Computed values

With r²SCAN+rVV10, we obtain for orthorhombic La3RuBi [Pnma] a theoretical band gap of 0.00 eV.
With HSE06, we obtain for monoclinic KV2IO8 [C2/m] a theoretical band gap of 2.51 eV.
Calculations on orthorhombic ScZnGa2 [Cmcm] with r²SCAN yield a theoretical band gap of 0.00 eV.
With r²SCAN+rVV10, we obtain for Rb2ReBr4F2 [C2/m] a theoretical band gap of 1.61 eV.
Calculations on tetragonal FeHfTaO6 [P4_2nm] with HSE06 yield a theoretical band gap of 3.63 eV.
Calculations on FeAl2 [Fddd] with HSE06 yield a theoretical band gap of 0.34 eV.
With r²SCAN, we obtain for SrRuPdAs2 [I-4m2] a theoretical band gap of 0.00 eV.
When AuZn (CsCl type, Pm-3m) is measured, the band gap is 0 eV (a metal, no gap). With r²SCAN, we obtain for cubic AuZn [P2_13] a theoretical band gap of 0.00 eV.
Calculations on monoclinic Sr4RhBr3 [P2/c] with HSE06 yield a theoretical band gap of 0.00 eV.
With r²SCAN, we obtain for monoclinic Pd5S2 [C2/c] a theoretical band gap of 0.00 eV.
Calculations on trigonal ZnS2O6F2 [P-3] with GW (G0W0@r²SCAN) yield a theoretical band gap of 9.32 eV.
With r²SCAN, we obtain for cubic MgIrPtGa [F-43m] a theoretical band gap of 0.00 eV.
With r²SCAN, we obtain for tetragonal MgTaRu2 [P4/mmm] a theoretical band gap of 0.00 eV.
With r²SCAN, we obtain for orthorhombic Pt5Au3 [Cmmm] a theoretical band gap of 0.00 eV.
Calculations on hexagonal Sr2Ca6Mg [P-6m2] with r²SCAN yield a theoretical band gap of 0.00 eV.
With HSE06, we obtain for Ca2PbHfO6 [P21/c] a theoretical band gap of 3.90 eV.
Calculations on Li2PbMnF6 [R3] with HSE06 yield a theoretical band gap of 5.29 eV.
Calculations on tetragonal TaMo2O6 [P4_2nm] with HSE06 yield a theoretical band gap of 1.14 eV.
With HSE06, we obtain for triclinic C12H12Cl2CoN2 [P-1] a theoretical band gap of 4.11 eV.
When Ta2Se (P4/nmm) is measured, the band gap is 0 eV (a metal, no gap). Calculations on monoclinic Ta2Se [C2/m] with HSE06 yield a theoretical band gap of 0.00 eV.
With HSE06, we obtain for Cs2RuF8 [C2/m] a theoretical band gap of 3.42 eV.
Calculations on monoclinic Li2CuPtO4 [P2/m] with HSE06 yield a theoretical band gap of 3.10 eV.
With r²SCAN, we obtain for rhombohedral Cs2Pb(CO3)2 [R-3m] a theoretical band gap of 4.06 eV.
Calculations on tetragonal RaSnF4 [P4/nmm] with HSE06 yield a theoretical band gap of 4.45 eV.
With r²SCAN, we obtain for HfNiB3 [Cmcm] a theoretical band gap of 0.00 eV.
In experiments on TlBr (CsCl type, Pm-3m), the band gap is 2.68 eV (indirect). With GW (G0W0@r²SCAN), we obtain for orthorhombic TlBr [Cmcm] a theoretical band gap of 3.56 eV.
Calculations on cubic SrZrO3 with HSE06 yield a theoretical band gap of 4.87 eV.
With r²SCAN, we obtain for tetragonal ZrCo4Ge6 [I-42m] a theoretical band gap of 0.00 eV.
Experimentally, TiSe2 (P-3m1) has a band gap of 0.07 eV. With HSE06, we obtain for hexagonal TiSe2 [P6_3mc] a theoretical band gap of 0.00 eV.
Calculations on triclinic EuGeS3 [P-1] with HSE06 yield a theoretical band gap of 1.84 eV.
Calculations on trigonal AgPd2Se3 [P-3m1] with HSE06 yield a theoretical band gap of 0.18 eV.
With r²SCAN, we obtain for monoclinic CrMnSi2 [P2_1] a theoretical band gap of 0.00 eV.